With PET-OMat-S (machine-learned potential), we obtain for La2AuCoSb4 (space group P-4m2) (remark: without LO-TO splitting) an ω_max(Γ) of 160 cm^-1.
Calculations on LaTaO4 (space group P-4m2) (on the lattice of LuTaO4) with PBEsol yield a mean nearest-neighbor separation of 2.140 Å and a mean bond length between the La site and its 4 nearest neighbours of 2.325 Å.
With MACE-MPA-0 (machine-learned potential), we obtain for Pd4GeTi (space group P-6m2) (at 6 GPa) a cell volume per atom of 15 Å^3/atom.
With GLLB-SC, we obtain for GeBi2Sb2Te7 (space group P3m1, #156) a calculated lowest direct bandgap of 0.569 eV.
With r²SCAN, we obtain for HgMnSbO4 (space group P4_322, #95) a maximum local spin moment of 4.460 μB.
Calculations on Fe2Pt3Ni3 (space group P4mm, #99) (+2% uniaxial strain along [001]) with MACE-MPA-0 (machine-learned potential) yield an energy difference ΔE with respect to the unstrained lattice of 2.868 meV per atom and a longitudinal stress in uniaxial tension (+) or compression (−) of 3.467 GPa.
Calculations on a 2D sheet of tungsten sulfoselenide (+2.25% uniaxial strain along a shortest lattice vector, other dimensions held) with PBE yield a calculated band gap E_g of 1.5 eV.
Calculations on V3CdN (space group Pm-3m) with SevenNet-0 (machine-learned potential) yield an E_form of -0.5 eV per atom.
With PBEsol, we obtain for Na3CuO3 (space group P42/mnm) (-0.75% biaxial strain in the (110) plane) (remark: doubtful) an average electron effective mass of 2.77 m₀.
Calculations on Ba3B6Ge2O16 (space group P-1, #2) (-1% biaxial strain in the (001) plane) with PBEsol yield a cell volume per atom of 12 Å^3/atom. When unstrained Ba3B6Ge2O16 (P-1) is measured, the volume is 11.74 Å³/atom (293 K, diffraction).
Calculations on MgZn2O3 (space group Cc) (-3% uniaxial strain along [001]) with optB88-vdW yield a calculated band gap E_g of 1.8 eV. Measurements on MgZn2O3 (alloy, P63mc) find a band gap of 3.99 eV (film, optical transmission).
Calculations on ordered Ga0.5Al0.5Sb (space group F-43m, #216) with PBE yield an average electron effective mass of 0.05 m₀.
Calculations on TiF2Br2 (space group Cmmm, #65) with MACE-MPA-0+D3(BJ) (machine-learned potential) yield a cell volume per atom of 25 Å^3/atom.
With PBEsol, we obtain for K2Na3Br5 (space group I4/mmm) a mass per unit volume of 3.027 g/cc, a mean nearest-neighbor separation of 2.973 Å, a unit cell dimension a of 4.421 Å, a cell length c of 30.69 Å and a mean bond length between the Br site and its 6 nearest neighbours of 3.108 Å.
With r²SCAN, we obtain for Zr3NbO8 (space group P4/mmm, #123) (at 4.5 GPa) (remark: doubtful) a density of electronic states g(E) within roughly 0.4 eV on either side of the Fermi level of 0.271 states/eV per atom.
With PET-OMat-S (machine-learned potential), we obtain for PtNiCu3 (space group R3m, #160) (+1% biaxial strain in the (0001) plane) a cell volume per atom of 13 Å^3/atom.
Calculations on lonsdaleite germanium with PBEsol yield a unit cell dimension a of 3.997 Å, a cell length c of 6.584 Å, a mass per unit volume of 5.296 g/cc and a mean nearest-neighbor separation of 2.451 Å. In the lab, Ge (P63/mmc) shows a = 3.986, c = 6.577 Å (nanostructure, synchrotron X-ray diffraction). In the lab, Ge (diamond, Fd-3m) shows a density of 5.32 g/cm³ (298 K).
With PBEsol, we obtain for magnesium niobate (space group Cmmm, #65) a cell volume per atom of 11 Å^3/atom. When MgNb2O6 (Pbcn) is measured, the volume is 11.31 Å³/atom (diffraction).
With MACE-MPA-0 (machine-learned potential), we obtain for ordered Sc0.5Al0.5N (space group P4/mmm, #123) (+0.8% biaxial strain in the (110) plane) a cell volume per atom of 10 Å^3/atom.
With LDA, we obtain for ordered Ge2.5Si0.5N4 (space group R-3m, #166) (-3.6% uniaxial strain along [1-100]) an average electron effective mass of 0.35 m₀.
Calculations on Cd6S5Se (space group P3m1, #156) with LDA yield a directional harmonic mean hole mass ⟨1/m_h*⟩⁻¹ of 0.292 m₀.
Calculations on PdInAl (space group F-43m) with SCAN yield a cell volume per atom of 19 Å^3/atom.
With LDA, we obtain for GaAlNP (space group P3m1, #156) (remark: doubtful: it includes the strain energy of another functional's geometry) an E_form of -0.6 eV per atom.
Calculations on SnSi5 (space group P21/m) (-2% biaxial strain in the (001) plane) with PBEsol yield a cell volume per atom of 22 Å^3/atom.
Calculations on Cs2CuInI6 (space group Fm-3m) (at 1 GPa) with PBE (remark: without LO-TO splitting) yield an ω_max(Γ) of 121 cm^-1.
Calculations on Li4TeSeO8 (space group Amm2) with PBEsol yield a unit cell dimension a of 6.274 Å, a unit-cell edge length b of 5.839 Å, a cell length c of 8.741 Å, a mass per unit volume of 3.758 g/cc, a mean nearest-neighbor separation of 1.813 Å and a shortest Se nearest-neighbour distance of 1.664 Å.
With r²SCAN, we obtain for Ge5Si2C3 (space group R3m, #160) (+1.2% shear strain between [0001] and [11-20]) a density of electronic states g(E) within roughly 0.2 eV on either side of the Fermi level of 0.161 states/eV per atom.
With PBE, we obtain for Ti4CN3 (space group C2/m, #12) a cell volume per atom of 10 Å^3/atom.
With r²SCAN, we obtain for SnSiC2 (space group P3m1) a mass per unit volume of 5.031 g/cc, a mean nearest-neighbor separation of 1.937 Å, a unit cell dimension a of 3.389 Å, a cell length c of 17.00 Å and a mean first-shell distance ⟨R⟩ for the Sn site of 2.531 Å.
With PBEsol, we obtain for Y2CrCoO6 (space group P-6m2, #187) a density of electronic states g(E) within roughly 0.2 eV on either side of the Fermi level of 0.635 states/eV per atom, a spin polarization ratio near the Fermi energy of -5.58 % and a maximum local spin moment of 2.232 μB.
Calculations on InBNP (space group P3m1) (-1.6% biaxial strain in the (0001) plane) with HSE06 yield a calculated band gap E_g of 0.6 eV.
With SCAN, we obtain for Li2PdAl (space group F-43m, #216) a cell volume per atom of 14 Å^3/atom. Measurements on it find a volume of 13.72 Å³/atom (diffraction).